Calculated properties

GFN1-xTB (tight binding) run on monoclinic ordered Al₂.₅In₀.₅GaNAs₃ (No. 6) finished: V/N = 19.3 Å^3/atom
SevenNet-0 (machine-learned potential) run on HfZr3O8 (P-4m2) finished: V/N = 11.6 Å^3/atom
GGA-PBE run on Ba2AuSbS4 (Pmmm), at 1 GPa (remark: doubtful: it relaxed to a cell whose proportions differ from the given one's by over 8%) finished: V/N = 28.1 Å^3/atom
rev-vdW-DF2 run on TaWSe2Te2 (P-6m2) finished: V/N = 23.7 Å^3/atom
PBE+U run on orthorhombic Ni₂SbAsO₆ (No. 63) finished: V/N = 13.1 Å^3/atom
RPBE run on Heusler NbRu₂Al, under an applied pressure of 1.5 GPa finished: V/N = 14.9 Å^3/atom; vs observed: NbRu2Al (Fm-3m) at ambient pressure: volume 14.43 Å³/atom (diffraction)
SevenNet-0 (machine-learned potential) run on orthorhombic ordered SnS₀.₅Se₀.₅ (No. 25), +1.5% strain applied along the [001] axis finished: V/N = 27.1 Å^3/atom
LDA run on GaAl2As3 (Imm2), -2.4% uniaxial strain along [100] finished: V/N = 22.1 Å^3/atom